Simulation summary

r2SCAN run on UOs2B2 (space group I4/mmm) finished: magnetic moment = 0.41 μB/atom
optB86b-vdW run on TaI5 (space group P63/mmc) finished: density = 4.82 g/cm³, energy above competing phases = 92 meV/atom [measured: TaI5 (orthorhombic, Pnma): density 5.8 g/cm³]
r2SCAN+rVV10 run on BiBO3 (space group P21) finished: magnetic moment = 0.00 μB/atom
r2SCAN run on elpasolite Cs2KScCl6 (space group Fm-3m) finished: volume = 32.5 Å³/atom
r2SCAN+rVV10 run on FeOCl (space group Pmn21) finished: density = 3.38 g/cm³, cohesive energy = 4.44 eV/atom [measured: FeOCl (Pmmn): density 3.606 g/cm³ (single crystal, X-ray density)]
r2SCAN+rVV10 run on AlIrS3 (space group Pna21) finished: formation energy = -0.83 eV/atom
r2SCAN+rVV10 run on Mn2(NH3)S2 (space group P21/m) finished: magnetic moment = 0.00 μB/atom
r2SCAN+U run on Li2FeBr4 (space group Cmmm) finished: formation energy = -1.35 eV/atom
r2SCAN run on HfOsSi (space group P-62m) finished: magnetic moment = 0.00 μB/atom
r2SCAN run on Na2LiGaP2 (space group P-4m2) finished: electronic permittivity by r2SCAN = 7.60
r2SCAN run on YTh2Ni3Al3 (space group Amm2), no spin finished: volume = 18.9 Å³/atom
r2SCAN run on YCoAl (space group Cmcm), no spin finished: formation energy = -0.28 eV/atom
r2SCAN run on UCoAs2 (space group P4/nmm) finished: density = 10.23 g/cm³, energy above competing phases = -2 meV/atom, cohesive energy = 4.70 eV/atom, states at Fermi level = 0.56 per eV per atom
r2SCAN run on Mg3VO4 (space group P4/mmm) finished: largest atomic moment = 2.12 μB, magnetisation = 0.00 T, lead of parallel spins over the best other order = -259 meV per magnetic atom
r2SCAN run on NaMn2AlO6 (space group R3) finished: density = 4.54 g/cm³, cohesive energy = 5.07 eV/atom
r2SCAN+rVV10 run on CsAg3Se2 (space group C2/m) finished: magnetic moment = 0.00 μB/atom
PBE run on Li2BeCl4 (space group I-4) finished: formation energy = -1.69 eV/atom [measured: Li2BeCl4 (phase not stated): formation enthalpy -1320 kJ/mol (298 K)]
HSE06 run on BiSCl (space group P21/m) finished: calculated band gap = 2.50 eV [measured: BiSCl (SbSI type, Pnma): band gap 1.89 eV]
PBE run on EuB6 (space group Pm-3m) finished: formation energy = -0.49 eV/atom
r2SCAN+rVV10 run on monoclinic PdBi2 finished: volume = 25.1 Å³/atom [measured: volume 24.95 Å³/atom (diffraction)]
r2SCAN+rVV10 run on Sn2(BF4)F3 (space group C2/m) finished: volume = 14.8 Å³/atom [measured: Sn2(BF4)F3 (P21/c): volume 16.80 Å³/atom (diffraction)]
r2SCAN+U run on LuCrO3 (space group R3c) finished: formation energy = -3.13 eV/atom
r2SCAN+U run on Cs2NbVBr6 (space group P-3m1) finished: volume = 32.8 Å³/atom
r2SCAN run on HgCdO2 (space group Cm) finished: density = 9.01 g/cm³, energy above competing phases = 17 meV/atom, cohesive energy = 2.64 eV/atom